{"formula": "Cu3PAs", "sg": "Pmm2", "xc": "SCAN", "density of states within about 0.2 eV of the Fermi level [states/eV per atom]": 0.468}
{"formula": "InMnO3", "sg": "P63/mmc", "xc": "LDA", "remark": "not the ground state", "density of states within about 0.2 eV of the Fermi level [states/eV per atom]": 0.183, "spin polarisation near the Fermi level [%]": 22.75, "largest spin moment on one atom [μB]": 3.752, "measured": "InMnO3 (P63cm): ordered moment = 3.25 μB (for Mn, at 1.5 K, by neutron diffraction, on a powder)"}
{"formula": "InCuAgNi3", "sg": "P-6m2", "case": "at 2.5 GPa", "xc": "PBEsol", "density of states within about 0.2 eV of the Fermi level [states/eV per atom]": 0.636}
{"formula": "InNa3", "sg": "Fm-3m", "case": "with the lattice vectors of Na3Hg", "xc": "PBEsol", "density of states within about 0.2 eV of the Fermi level [states/eV per atom]": 0.555, "mean Fermi velocity [10⁵ m/s]": 6.475}
{"formula": "bcc Co", "xc": "LDA", "density of states within about 0.2 eV of the Fermi level [states/eV per atom]": 1.528, "mean Fermi velocity [10⁵ m/s]": 2.999, "spin polarisation near the Fermi level [%]": -80.70, "largest spin moment on one atom [μB]": 1.699, "measured": "Co (Im-3m): ordered moment = 1.7 μB (film, for Co)"}
{"formula": "Sn2Zn3Pt3", "sg": "Pmm2", "case": "uniaxial [100] strain of -2.4%", "xc": "PBEsol", "density of states within about 0.2 eV of the Fermi level [states/eV per atom]": 0.316, "energy relative to the unstrained cell [meV/atom]": 1.781, "uniaxial stress, positive in tension [GPa]": -1.613}
{"formula": "Al4AgNi2Ir", "sg": "P4/mmm", "xc": "PBE", "density of states within about 0.2 eV of the Fermi level [states/eV per atom]": 0.425}
{"formula": "Ga3Li", "sg": "Pm-3m", "case": "with the lattice vectors of LuGa3", "xc": "r²SCAN", "density of states within about 0.2 eV of the Fermi level [states/eV per atom]": 0.374, "shear modulus (Hill average) [GPa]": 14.15, "Young's modulus (Hill average) [GPa]": 37.02, "elastic constant C11 [GPa]": 61.03, "elastic constant C12 [GPa]": 17.68, "elastic constant C44 [GPa]": 10.57}
{"formula": "NbTi2N3", "sg": "P-3m1", "case": "+2.4% (0001) biaxial strain, out-of-plane dimension fixed", "xc": "PBE", "density of states within about 0.2 eV of the Fermi level [states/eV per atom]": 0.462}
{"formula": "V3Hf2N5", "sg": "R-3m", "case": "biaxially strained by +0.8% in the (0001) plane", "xc": "PBEsol", "density of states within about 0.2 eV of the Fermi level [states/eV per atom]": 0.697, "mean in-plane stress, positive in tension [GPa]": 3.741}
{"formula": "Co4Mn2GeSb", "sg": "R-3m", "xc": "PBE", "density of states within about 0.2 eV of the Fermi level [states/eV per atom]": 0.303, "spin polarisation near the Fermi level [%]": 57.24, "largest spin moment on one atom [μB]": 3.119}
{"formula": "SnCuAg2", "sg": "Pm", "case": "biaxially strained by +1.2% in the (001) plane", "xc": "PBEsol", "density of states within about 0.2 eV of the Fermi level [states/eV per atom]": 0.280, "mean in-plane stress, positive in tension [GPa]": 1.124}